Computed values

Q: What does PBEsol give for h-BN-type magnesium oxide?
A: The computed widest band gap in the vicinity of the Fermi level is 3.164 eV and the computed highest occupied to lowest unoccupied eigenvalue gap is 3.164 eV.
Experimentally, MgO (Fm-3m) has a band gap of 7.8 eV.